DFT results

When CoCO3 (R-3c) is measured, the formation enthalpy is -713 kJ/mol (298 K). At the optB88-vdW level, CoCO<sub>3</sub> in R-3c, no. 167 shows a formation energy of -1.26 eV atom⁻¹.
As measured, YIr (Pm-3m) has a formation enthalpy of -132 kJ/mol, or -0.683 eV/atom (powder, direct synthesis calorimetry at 1473 K). At the r²SCAN+D3 level, B2 YIr in Pm-3m, no. 221 shows a formation energy of -0.87 eV atom⁻¹.
At the RPBE level, Tl<sub>2</sub>BiP<sub>2</sub>S<sub>7</sub> in C2/c, no. 15 (remark: it relaxed far from the starting structure) shows a formation energy of -0.38 eV atom⁻¹.
According to vdW-DF-cx, MnPS<sub>3</sub> in C2/m, no. 12 has a formation energy of -0.42 eV atom⁻¹.
When KSb (P21/c) is measured, the formation enthalpy is -82.42 kJ/mol, or -0.4271 eV/atom (298.15 K, National Bureau of Standards selected value). According to BLYP, KSb in P21/c has a formation energy of -0.52 eV atom⁻¹.
At the HSE06+D3 level, MoSi2-type Hf<sub>2</sub>Cu shows a formation energy of -0.13 eV atom⁻¹.
At the vdW-DF3-opt2 level, layered LiVO<sub>2</sub> in R-3m, no. 166 shows a formation energy of -2.44 eV atom⁻¹.
At the BEEF-vdW level, TmAu3 in Pmmn shows a formation energy of -0.71 eV atom⁻¹.
Experiment gives UO3 (P21) a formation enthalpy of -292.6 kcal/mol, or -3.172 eV/atom (β, 298 K, solution calorimetry). At the r²SCAN+D3 level, beta-UO<sub>3</sub> shows a formation energy of -3.15 eV atom⁻¹.
According to HSE06+D3, Mg7Si4O14(OH)2 in C2 has a formation energy of -2.79 eV atom⁻¹.
At the revPBE+D3 level, SrGa<sub>2</sub>O<sub>4</sub> (strontium gallium oxide) in P2<sub>1</sub>/c, no. 14 shows a formation energy of -2.21 eV atom⁻¹.
Experimentally, Cs2SO4 (Pnma) has a formation enthalpy of -1420 kJ/mol, or -2.1025 eV/atom (II, 298 K). At the HSE level, orthorhombic Cs<sub>2</sub>SO<sub>4</sub> shows a formation energy of -1.94 eV atom⁻¹.
According to PBE+D3, Zn2PN3 in Cmc21 has a formation energy of -0.44 eV atom⁻¹.
At the MS2 level, BiCdO<sub>2</sub>Cl in P2<sub>1</sub>/m, no. 11 shows a formation energy of -1.22 eV atom⁻¹.
At the B3LYP level, Hg3AsS4Br in P63mc (remark: it relaxed far from the starting structure) shows a formation energy of -0.20 eV atom⁻¹.
In the lab, CoSb3 (Im-3) shows a formation enthalpy of -66 kJ/mol (298 K, thermochemical tables). According to revPBE, CoSb<sub>3</sub> (cobalt antimonide) in Im-3, no. 204 has a formation energy of -0.16 eV atom⁻¹.